Computed values

Y2Co3Al (space group R32) was studied in DFT (r2SCAN), where its net spin moment equals 0.61 μ_B/atom.

CaIr2Ge2 (space group I4/mmm) was studied in DFT (r2SCAN), where its volume per atom equals 17.9 Å³ per atom.

K2BiAuO4 (space group C2/m) was studied in DFT (r2SCAN), where its volume per atom equals 17.5 Å³ per atom.

CsNaLi2(N3)4 (space group C2/m) was studied in DFT (r2SCAN), where its formation energy equals -0.09 eV/atom.

Ag4Ni5O10 (space group P3m1) was studied in DFT (r2SCAN), where its maximum local magnetic moment equals 0.99 μB, its magnetic polarization J equals 0.23 T, its unsigned degree of spin polarisation at EF equals 100 % and its energy gain of the FM state over the most stable alternative spin configuration equals 2 meV per magnetic atom.

CsCaCl3 (space group I4/mcm) was studied in r2SCAN0, where its formation energy equals -2.66 eV/atom.

(C2H8N)2(Br2)Br2 (space group Pmna) was studied in r2SCAN+rVV10, where its net spin moment equals 0.00 μ_B/atom.

K2SrMgSb2 (space group Pmc21) was studied in HSEsol, where its calculated minimum direct band gap equals 1.30 eV, its ρ equals 3.64 g/cm^3 and its energy relative to competing phases equals -1 meV atom⁻¹.

Ca2InTaO6 (space group P21/c) was studied in hybrid DFT (HSE06), where its calculated minimum direct band gap equals 5.90 eV, its calculated band gap with SOC equals 5.65 eV, its ρ equals 6.28 g/cm^3 and its energy relative to competing phases equals -8 meV atom⁻¹.

Within DFT (r2SCAN), W3B8 (space group Fmmm) is found to have a volume per atom of 9.0 Å³ per atom.

Experiment gives ZnO (P63mc) a formation enthalpy of -350.5 kJ/mol (wurtzite, 298.15 K). wurtzite ZnO (space group P63mc) was studied in DFT-PBE, where its formation energy equals -1.43 eV/atom.

Ta3Ni4Ir3Pt2 (space group P-1) was studied in DFT (r2SCAN), where its volume per atom equals 13.9 Å³ per atom.

Measurements on BiF5 (I4/m) find a volume of 15.26 Å³/atom (diffraction). Within r2SCAN+D4, BiF5 (space group P4bm) is found to have a volume per atom of 15.4 Å³ per atom.

Within DFT (r2SCAN), Nb3Mo4N5 (space group P-6m2) is found to have a net spin moment of 0.00 μ_B/atom.

Within r2SCAN+rVV10, PtAl2I8 (space group C2/m) is found to have a formation energy of -0.57 eV/atom.

Ni2MnS3 (space group P63/mmc) was studied in r2SCAN+rVV10, where its formation energy equals -0.70 eV/atom.

Within DFT (r2SCAN), U4FeSi3 (space group Pm) is found to have a ρ of 10.72 g/cm^3, a crystal binding energy relative to isolated atoms of 5.28 eV/atom and a D(EF) of 1.41 per eV per atom.

In the lab, MgSO4 (phase not stated) shows a formation enthalpy of -1278 kJ/mol (298 K). MgSO4 (space group Pmn21) was studied in hybrid DFT (HSE06), where its formation energy equals -2.00 eV/atom.

Within DFT (r2SCAN), LiMn2AsN (space group P4/mmm) is found to have a volume per atom of 12.7 Å³ per atom.

Within DFT (r2SCAN), Hf2ZrB6 (space group P63/mmc) is found to have a net spin moment of 0.00 μ_B/atom.

Within DFT (r2SCAN), RaZnTe2 (space group I-4m2) is found to have a ρ of 6.59 g/cm^3 and a crystal binding energy relative to isolated atoms of 3.05 eV/atom.

AgScSe2 (space group P-3m1) was studied in hybrid DFT (HSE06), where its calculated Eg equals 1.57 eV.

NiAs-type CuSn (space group P63/mmc) (wavelength: 633, thickness: 10) was studied in r2SCAN+rVV10, where its CIELAB chroma equals 3, its total solar absorptance of a smooth, flat surface equals 21 %, its visible light transmittance of a 10 nm thick film equals 14 % and its spectral width of the hyperbolic region equals 0.00 eV.

La2CdTe4 (space group I-42d) was studied in r2SCAN+rVV10, where its volume per atom equals 32.0 Å³ per atom.